Simulation summary

- S1 Se1 W1 in P3m1, neutral sulfur-site vacancy (site 2 of 4), supercell of 36 atoms: PBE+D3(BJ) calculated widest band gap in the vicinity of the Fermi level 0.532 eV, calculated energy of the lowest unoccupied state relative to the highest occupied state 0.532 eV; vs measured: S1 Se1 W1 (P3m1): optical gap = 1.89 eV (film, 1 layer, 4 K, reflectance contrast and photoluminescence)
- tetragonal iron monosulfide, atomically thin sheet, thickness 1 layer: rVV10 DOS near E_F (about ±0.2 eV) 0.523 states/eV per atom
- Co3 Ge2 Se2 in R3̄m: GGA-PBEsol formation energy -0.14 eV atom⁻¹
- Al3 In1 N6 Sc2 in P31m, (101̄0) surface, 4.9 Å thick: GGA-PBE (remark: doubtful: it includes the strain energy of another functional's geometry) surface formation energy 1.55 J/m^2
- ZnI2 in P42/nmc, sheet, 3 layers: HSE06@PBE E_vac − E_CBM 3.09 eV
- ZrSe3, sheet: GGA-PBEsol E_vac − E_CBM 4.99 eV
- InBi in P4/nmm, (100) surface, 7.3 Å film: GGA-PBE workfunction 3.97 eV
- GaAl6 in R-3m, Ge substituting for Al (site 2 of 3), 1 in 24: PET-OMat-S (machine-learned potential) ΔE_sub 0.32 eV
- Cd1 Cu1 Mg1 O4 Zn1 in Pm: GGA-PBEsol magnetic moment 0.12 μB/atom
- ordered MoSe₁.₅Te₀.₅ in P3m1, neutral selenium-on-molybdenum antisite defect (next to 6 Se), supercell of 24 atoms: PBE+D3(BJ) mean radial shift ⟨Δr⟩ of the defect's first neighbours (negative if inward) 0.097 Å, maximum displacement of a host atom from its unrelaxed position 0.218 Å
- Ag1 Co2 Na1 O4 in C2/m, (010) surface, 4.3 Å thick: GGA-PBEsol mean nearest-neighbour (NN) spacing 1.928 Å, slab thickness between the outermost nuclei 3.456 Å, shortest interatomic distance 1.823 Å
- Fe1 Mn1 O6 Ti2 in R3: GGA-PBEsol lattice parameter a 5.036 Å, cell parameter along the c axis 13.82 Å
- Ba2 O6 Pb1 Sn1 in I4/m, (100) surface, 5.9 Å thick: r²SCAN surface formation energy 0.92 J/m^2
- zinc-blende Sn₀.₅Si₀.₅: PET-MAD-S 1.6 (machine-learned potential) incompressibility 58 GPa
- Ag9 Ga1 Sn2 in P3̄m1: MS2 (remark: doubtful: it includes the strain energy of another functional's geometry) formation energy -0.03 eV atom⁻¹
- rock-salt cadmium monoxide, (001) surface, 16.5 Å thick: GGA-PBE DOS near E_F (about ±0.2 eV) 0.043 states/eV per atom
- O1 P2 Si2 in Cmc2₁: PBE0@PBE calculated band-gap energy 2.86 eV
- O4 Ru1 V1 in Cmmm, (100) surface, 9.8 Å thick: optB88-vdW workfunction 5.38 eV
- Pb1 Sn1 in Pmma, (100) surface, 9.5 Å thick: GGA-PBEsol mean nearest-neighbour (NN) spacing 2.885 Å, slab thickness between the outermost nuclei 7.575 Å, shortest interatomic distance 2.839 Å
- Ge6 Pb1 Si4 Sn1 in C2: GGA-PBE SnSi₂Ge₃–PbSi₂Ge₃ mixing energy (Imm2 endmembers as reference) 1.336 meV per atom
- ZrSnO4 in I41/amd: GGA-PBE relative permittivity ε_r (electronic contribution, averaged over directions) 5.074, n_∞ (orientational average) 2.253, optical birefringence (extraordinary minus ordinary) 0.193
- ordered SnSTe₀.₂₅Se₀.₇₅, atomically thin sheet: DFT-LDA (remark: doubtful) ionisation energy 5.56 eV
- MnP-type vanadium monoarsenide: GGA-PBE atomic volume 15.3 A^3/atom
- rhombohedral tetraaluminium tricarbide in R3̄m, (112̄0) surface, 5.0 Å thick: GGA-PBEsol surface formation energy 2.11 J/m^2